DFT results

r2SCAN meta-GGA predicts that LaLu$_2$In$_3$ (space group P4/mmm) (remark: without LO-TO splitting) has a maximum zone-center phonon frequency (no LO-TO splitting) of 124 cm⁻¹. r2SCAN meta-GGA predicts that Hg$_4$SSe$_2$Te (space group Pmm2) has a lattice parameter along the a axis of 4.392 Å, a length of lattice vector b of 8.799 Å, a c-axis lattice parameter of 6.204 Å, a crystal density of 7.756 g/cc, a mean nearest-neighbour (NN) spacing of 2.645 Å and an average nearest-neighbor distance around Hg (CN = 4) of 2.694 Å. HSE06+BSE gives LaHBrI (space group R3m) (remark: doubtful) a binding energy of the lowest Q = 0 exciton of 0.738 eV, an energy of the first bright exciton of 3.820 eV and a refractive index at 589 nm including excitonic effects of 2.298. PET-OMat-S (machine-learned potential) gives Ir$_2$CoNiGe$_8$ (space group I4/mmm) a transverse sound velocity v$_t$ of the polycrystalline aggregate of 1.772 km/s and a Debye temperature Θ$_D$ from the average sound velocity of 234.2 K. DFT (PBEsol) predicts that bixbyite indium oxide (space group Ia$\bar{3}$) (-1.5% (111) biaxial strain) (remark: without LO-TO splitting) has a maximum zone-center phonon frequency (no LO-TO splitting) of 617 cm⁻¹. Experiment gives unstrained In2O3 (cubic bixbyite, Ia-3) a highest zone-centre phonon of 636.2 cm⁻¹ (single crystal, 10 K, Raman spectroscopy). r2SCAN meta-GGA gives NbSe (niobium monoselenide) (space group P$\bar{6}$m2) an average DOS within approximately ±0.2 eV of the Fermi level of 0.660 states/eV per atom and an average v$_F$ of 5.092 10⁵ m/s. optB88-vdW gives Pt$_2$CuAl (space group P4/mmm) an average DOS within approximately ±0.4 eV of the Fermi level of 0.222 states/eV per atom. r2SCAN meta-GGA predicts that Mo2P3 (space group P-6m2) (+2.25% biaxial strain in the (0001) plane) has a lowest Γ-point phonon frequency excluding acoustic modes (imaginary reported as negative) of 142.3 cm⁻¹. r2SCAN+rVV10 gives CsRb$_2$InBr$_4$ (space group P2/m) (+3.6% uniaxial deformation along [010], cell otherwise fixed) a theoretical energy gap of 3.44 eV. DFT (PBEsol) gives VPd3Au2 (space group Cmmm) (remark: not the ground state) an average DOS within approximately ±0.2 eV of the Fermi level of 0.893 states/eV per atom, a DOS spin polarization near E$_F$ of 41.94 %, a modulus of rigidity (Hill average) of 72.00 GPa, an E$_{Hill}$ of 191.7 GPa, a maximum site-projected spin moment of 1.234 Bohr magnetons and a Poisson's ratio ν$_H$ in the Hill approximation of 0.331. ωB97X predicts that MgCu$_2$SiS$_4$ (space group I$\bar{4}$2m) (+1.5% (001) biaxial strain) has a theoretical direct band gap of 7.689 eV. As measured, unstrained MgCu2SiS4 (Pmn21) has a band gap of 3.2 eV (powder, UV/Vis/NIR diffuse reflectance). r2SCAN meta-GGA predicts that Y2S2Se (space group Immm) (on the lattice of Sc2S2Se) has a mean nearest-neighbour (NN) spacing of 2.590 Å and a ⟨d$_{NN}$⟩ (Y site, 6-fold coordination) of 2.645 Å. HSE06 hybrid DFT gives In$_3$GaTeSe$_2$S (space group Pm) (remark: doubtful: it includes the strain energy of another functional's geometry) an alloy formation enthalpy from the Pm parent compounds In$_3$GaTeS$_3$ and In$_3$GaTeSe$_3$ of -0.796 meV atom⁻¹. PET-OMat-S (machine-learned potential) gives Sc$_2$NiZn$_3$ (space group R$\bar{3}$m) a bulk modulus B of 92 GPa. DFT (PBEsol) predicts that Cs$_2$NiF$_5$ (space group P4/mmm) has a formation energy per atom of -2.32 eV/atom. MACE-MPA-0 (machine-learned potential) gives LaHgHfBi$_3$ (space group P2$_1$/m) a mean atomic volume of 29.7 Å³ per atom.